Calculated properties

formula  space group  system  theory  remark  result  experiment
In3AlAs2Sb2  P3m1  -  MACE-MPA-0 (machine-learned potential)  -  elastic stiffness constant C44 17.16 GPa; Voigt-Reuss-Hill Poisson ratio ν_VRH 0.311; estimated Vickers hardness (empirical correlation) 2.932 GPa; longitudinal acoustic velocity (polycrystalline average) 3.727 km s⁻¹; v_t (polycrystal) 1.951 km s⁻¹; θ_D from the mean sound velocity 206.6 K  -
Gd2NiZn3  Pmm2  +1.5% axial strain along [010] at fixed cross-section  r2SCAN meta-GGA  -  magnetization M 2.47 μ_B/atom  -
PtCu5Co4  P3m1  -  DFT (PBEsol)  -  atomic volume 11.5 Å³/atom  -
Cs3NaO8  C2/m  -  SevenNet-l3i5 (machine-learned potential)  -  formation enthalpy -0.83 eV/atom  -
Sc2Cu6Ge  C2/m  +3% uniaxial strain along [100], other dimensions held  DFT (PBEsol)  -  calculated bandgap 0.00 eV  -
LaYNi4Ga2  P-6m2  +2.4% isotropic strain within the (0001) plane  HLE17  -  electronic density of states near the Fermi level (within about 0.2 eV) 0.714 states/eV per atom  -
La4GeSi3  Pmm2  +0.75% isotropic strain within the (001) plane  HISS  -  electronic density of states near the Fermi level (within about 0.2 eV) 0.641 states/eV per atom; strain energy E_s 1.556 meV atom⁻¹; mean in-plane normal stress in the tension-positive convention 1.291 GPa  -
ZrRhGa  P63/mmc  -  SevenNet-l3i5 (machine-learned potential)  -  atomic volume 17.1 Å³/atom  -
Y2ReRu2  Immm  -  HSE06 hybrid DFT  -  θ_D from the mean sound velocity 269.3 K  -
LaSO  Cmce  -  PET-OMAD-S (machine-learned potential)  -  atomic volume 19.2 Å³/atom  volume 19.43 Å³/atom (diffraction)
Sr2Ca4SeTe5  C2/m  -  DFT (PBEsol)  -  atomic volume 31.8 Å³/atom  -
Cd2Sn3O8  C2/m  -  HSE06 hybrid DFT  -  calculated minimum direct energy gap 2.882 eV  -
scandium digermanate (Sc2Ge2O7)  C2/m  external pressure of 9 GPa  evGW0@r2SCAN  -  calculated minimum direct energy gap 7.373 eV  -
dicobalt carbide (Co2C)  Pbcn  -  r2SCAN meta-GGA  -  formation enthalpy 0.23 eV/atom  Co2C (Pnnm): formation enthalpy 16.8 kJ/mol (298 K)
TiIrSi  Pnma  external pressure of 15 GPa  PET-OMAD-S (machine-learned potential)  -  atomic volume 13.4 Å³/atom  -
Pb2AlNbO6  Fm-3m  +1.2% uniaxial strain along [110]  HSE06 hybrid DFT  -  density 8.683 g/cm3; mean nearest-neighbour (NN) spacing 2.103 Å; minimum distance from Al to its nearest neighbors 1.917 Å; distance from aluminum to the furthest atom in its first coordination sphere 1.945 Å; mean lateral strain ε_lat -0.315 %  -
Pt4Au2Se3S3  P3m1  -  AM05  -  electronic density of states near the Fermi level (within about 0.4 eV) 0.323 states/eV per atom  -
SbAlCl6  C2/m  -0.5% isotropic strain within the (010) plane  CHGNet 0.3.0+D3(BJ) (machine-learned potential)  -  atomic volume 27.6 Å³/atom  -
Ti2NbRu3  Amm2  -  r2SCAN meta-GGA  doubtful: it includes the strain energy of another functional's geometry  formation enthalpy -0.25 eV/atom  -
CaPdO3  P63mc  -  AM05  -  calculated bandgap 1.45 eV  -
Al4SSe5  C2/m  -  r2SCAN meta-GGA  -  directionally averaged hole effective mass (harmonic mean) 0.806 m_0  -
Fe3Pd4Si  I4/mmm  -  r2SCAN meta-GGA  not the ground state  magnetization M 0.00 μ_B/atom  -
Co7GeSi6  P4/mmm  -  DFT (PBEsol)  -  formation enthalpy -0.48 eV/atom  -
BaMn2F6  P-31m  -  DFT (PBEsol)  -  electron effective mass 0.53 m_0  -